First-principles data

formula & space group & case & measured & theory & remark & result \\
\hline
PtNiSi & F-43m & at 10 GPa & - & MACE-MPA-0 (machine-learned potential) & - & lowest optical phonon at the zone centre (negative if imaginary) 173.0 cm⁻¹ \\
KRbCo2O3 & R-3m & - & - & CHGNet 0.3.0 (machine-learned potential) & not the ground state & bulk modulus 22 GPa \\
wurtzite AlAs & #186 & - & AlAs (zincblende, F-43m): electron mass 0.35 m_e (X minimum) & GLLB-SC & doubtful & mean electron effective mass 0.32 m_e \\
GaScYN3 & #156 & uniaxial [11-20] strain of -1% & - & HSE06 & - & calculated smallest direct gap 2.831 eV \\
ScBAs2 & Cm & +3% biaxial strain in the (001) plane, other dimensions held & - & PBE & - & density of states within about 0.4 eV of the Fermi level 0.248 states/eV per atom \\
HfPd2 & I4/mmm & +2.4% biaxial strain in the (001) plane & - & PBE & - & calculated band gap 0.00 eV \\
Cu2ZnSnSe4 & I-42m & +1.5% biaxial strain in the (001) plane & unstrained Cu2ZnSnSe4 (tetragonal (kesterite or stannite), I-4): band gap 0.93 eV (300 K, spectroscopic ellipsometry) & mBJ & doubtful: the gap is so narrow that the bands may be crossed or inverted & calculated smallest direct gap 0.054 eV \\
Ni7Co2Mn3 & #10 & (001)-plane biaxial strain: +1.6% & - & PBEsol & - & calculated band gap 0.00 eV \\
Bi2SrTe4 & - & free-standing 2D crystal & - & PBEsol & - & calculated smallest direct gap 1.314 eV \\
SnGe & #22 & (100)-plane biaxial strain: -2.4% & - & PBEsol & - & volume 22.1 Å³/atom \\
ZrSi5N8 & Pm & +3% biaxial strain in the (010) plane & - & HSE06@PBE & - & calculated smallest direct gap 3.393 eV \\
MoCrN2 & #8 & (100) plane strained biaxially by +2.4%, remaining dimensions unchanged & - & PBEsol & - & mean in-plane stress, positive in tension 18.71 GPa \\
TiTa2Si6 & C222 & -2% uniaxial strain along [010] & - & PBE & - & lattice constant a 4.785 Å; lattice constant b 8.126 Å; lattice constant c 6.615 Å; density 7.466 g/cm³; mean distance to the nearest neighbour 2.572 Å; shortest distance from Si to its first shell of neighbours 2.554 Å \\
Pd2GeSi & #11 & strained +3% in shear between [001] and [100] & - & MACE-MPA-0 (machine-learned potential) & - & energy relative to the unstrained cell 3.400 meV/atom; shear stress 2.333 GPa \\
CaMg2As2 & P-3m1 & +0.8% biaxial strain in the (0001) plane & - & WC & - & calculated band gap 1.09 eV \\
WTe2 & - & sheet, -1.5% uniaxial strain along a shortest lattice vector & - & PBE & - & ionization energy 4.67 eV \\
Ga2Al3PSb4 & R3m & +2% biaxial strain in the (0001) plane, other dimensions held & - & PET-OMat-S (machine-learned potential) & - & energy relative to the unstrained cell 8.321 meV/atom; mean in-plane stress, positive in tension 2.281 GPa \\
AgRbGeF6 & #156 & uniaxial [0001] strain of +1.6% & - & PBE & - & volume 17.3 Å³/atom \\
Ti2SnO6 & #5 & (001)-plane biaxial strain: +0.5% & - & TPSS & - & calculated band gap 3.84 eV \\
ZnTe5 & #53 & - & - & PET-OMAD-S (machine-learned potential) & - & volume 27.6 Å³/atom \\
Zr2GeSiS2 & #115 & - & - & PET-OMat-S (machine-learned potential) & - & shear modulus (Hill average) 84.76 GPa; Young's modulus (Hill average) 205.8 GPa; elastic constant C11 225.4 GPa; elastic constant C12 68.49 GPa; elastic constant C13 68.50 GPa; elastic constant C33 218.4 GPa \\
ScAlO3 & R3c & - & - & MS2 & - & calculated band gap 5.28 eV \\
MoSSe & - & free-standing 2D crystal, uniaxial strain of +1.2% parallel to the shortest primitive vector & - & Stillinger-Weber (force field) & - & energy relative to the unstrained cell 1.274 meV/atom; uniaxial stress, positive in tension 1.131 N/m \\
In3Ga3S2Se4 & Cm & -2.25% biaxial strain in the (001) plane, other dimensions held & - & PBE+D3(BJ) & - & mean distance to the nearest neighbour 2.491 Å; shortest distance from Se to its first shell of neighbours 2.476 Å; longest distance from Se to its first shell of neighbours 2.616 Å \\